DFT results

Q: What does r2SCAN+U+rVV10 give for orthorhombic sodium cuprate(III) [#59]?
A: The volume is 11 Å³/atom.
In experiments on NaCuO2 (C2/m), the volume is 11.44 Å³/atom (diffraction).

Task: estimate the r2SCAN meta-GGA result for the (11-22) facet of hexagonal Ba2Th3CSb3 [#193].
Answer: work function 2.6 eV

Task: estimate the r2SCAN+U result for triclinic Ca4NiHf3O12 (calcium nickel hafnium oxide) [#2].
Answer: formation energy -3.2 eV/atom

Task: estimate the r2SCAN meta-GGA result for double perovskite Sr2InTaO6.
Answer: electronic permittivity by r2SCAN 4.12